Computed values

We ran DFT-PBEsol on PdCo5Ge2Si (Amm2, orthorhombic) and found that its volume is 12 Å³/atom.
We ran PBEsol+U on Pb2HfTiO6 (Pmm2) and found that its mean electron mass is 0.30 m_e.
We ran PBE+D3(BJ) on ScBN2 (R3, rhombohedral) (lattice fixed to that of AlBN2) and found that its hole mass (harmonic mean over directions) is 1.216 m_e.
When S (sulfur) (P3_221, trigonal) is calculated with PBEsol+D3 (remark: without LO-TO splitting), the top optical phonon is 447 cm-1. In the lab, S (Fddd) shows a highest zone-centre phonon of 476.8 cm⁻¹ (vibrational spectroscopy below 20 K).
We ran rev-vdW-DF2 on BaVO2S (Pmm2) (+1.5% uniaxial strain along [010]) and found that its density of states within about 0.2 eV of the Fermi level is 0.437 states/eV per atom, its spin polarisation near the Fermi level is 77.30 % and its largest spin moment on one atom is 0.733 μB.
We ran DFT-PBEsol on MgSrBaO3 (Imm2, orthorhombic) and found that its computed band gap is 1.4 eV.
When Zn3As2O8 (C2/c, monoclinic) is calculated with MACE-MPA-0 (machine-learned potential), the bulk modulus is 35 GPa.
When SrSnN2 (P4/nmm) is calculated with PET-MAD-S 1.6 (machine-learned potential), the energy of formation is -0.5 eV/atom.
When TaBiBa2O6 (P4/mmm, tetragonal) (P = 3 GPa) is calculated with DFT-PBE, the volume is 16 Å³/atom.
When In2PAs (R3m, rhombohedral) is calculated with DFT-PBE, the shear modulus (Hill average) is 26.95 GPa, the Young's modulus (Hill average) is 69.22 GPa, the elastic constant C11 is 93.98 GPa, the elastic constant C12 is 37.20 GPa, the elastic constant C13 is 28.85 GPa and the elastic constant C33 is 103.6 GPa.
When α-silicon nitride (-3.6% (0001) biaxial strain) is calculated with HSE06@PBE, the computed band gap is 6.8 eV. When unstrained Si3N4 (P31c) is measured, the optical gap is 5.6 eV (powder, diffuse reflectance edge).
We ran DFT-r2SCAN on GaAuLi2 (F-43m, cubic) (P = 5 GPa) and found that its lattice constant a is 6.046 Å, its density is 8.433 g/cm³, its mean distance to the nearest neighbour is 2.618 Å, its shortest distance from Ga to its first shell of neighbours is 2.618 Å, its longest distance from Ga to its first shell of neighbours is 2.618 Å and its change in volume is -6.005 %. In the lab, GaAuLi2 (F-43m) at ambient pressure shows a = 6.188 Å.
When In5PAs2Sb2 (R3m) (+2% biaxial strain in the (0001) plane, other dimensions held) is calculated with DFT-PBE, the computed band gap is 0.0 eV.
We ran PET-OMat-S (machine-learned potential) on Sn2Sb2Se5 (Cm) (+0.8% biaxial strain in the (001) plane) and found that its volume is 30 Å³/atom.
When GaN (gallium nitride) (P6_3/mmc, hexagonal) (P = 1.5 GPa) is calculated with WC, the mean electron mass is 0.19 m_e. Measurements on GaN (phase not stated) at ambient pressure find an electron mass of 0.2 m_e (isotropic, conduction band minimum).
We ran MACE-MPA-0 (machine-learned potential) on Ga2LuScO6 (P-3m1, trigonal) and found that its volume is 12 Å³/atom.
We ran DFT-r2SCAN on Cu2Pb3CdO6 (P4mm, tetragonal) (lattice fixed to that of CdSn3Cu2O6) and found that its net moment is 0.0 μB/atom.
When MnS (manganese sulfide) (Cmc2_1, orthorhombic) (ε_[001] = -0.5%, uniaxial) is calculated with DFT-PBEsol, the lattice constant a is 3.821 Å, the lattice constant b is 6.436 Å, the lattice constant c is 6.289 Å, the density is 3.736 g/cm³, the mean distance to the nearest neighbour is 2.315 Å and the shortest distance from Mn to its first shell of neighbours is 2.315 Å. Experiment gives unstrained MnS (Fm-3m) a density of 4 g/cm³.
When VNb2Ta2N5 (C2/m, monoclinic) (P = 6 GPa) is calculated with PET-OMAD-S (machine-learned potential), the volume is 10 Å³/atom.
We ran PET-OMAD-S+D3(BJ) (machine-learned potential) on HfPtSe4 (P2/m) (at 8 GPa) and found that its volume is 18 Å³/atom.
We ran PET-OMat-S (machine-learned potential) on BiMnO3 (bismuth manganite) (R3m, rhombohedral) (-1% (11-20) biaxial strain) and found that its volume is 13 Å³/atom.
When GeSi2O6 (C222) (+2.25% biaxial strain in the (001) plane, other dimensions held) is calculated with DFT-PBE, the mean distance to the nearest neighbour is 1.652 Å, the shortest distance from Ge to its first shell of neighbours is 1.761 Å and the longest distance from Ge to its first shell of neighbours is 1.761 Å.
We ran DFT-PBE on MoCuN2 (P6_3/mmc, hexagonal) (remark: doubtful: it includes the strain energy of another functional's geometry) and found that its energy of formation is 0.1 eV/atom.
We ran PET-MAD-S 1.6 (machine-learned potential) on Ge2SeTe (P4/mmm, tetragonal) (P = 2 GPa) (remark: without LO-TO splitting) and found that its top optical phonon is 92 cm-1.